Calculations on rock-salt MgO (ε_[111] = -1.6%, uniaxial) with DFT (LDA) (remark: without LO-TO splitting) yield a highest zone-center phonon of 426 cm-1. As measured, unstrained MgO (rocksalt, Fm-3m) has a highest zone-centre phonon of 396 cm⁻¹ (single crystal, 300 K, infrared spectroscopic ellipsometry).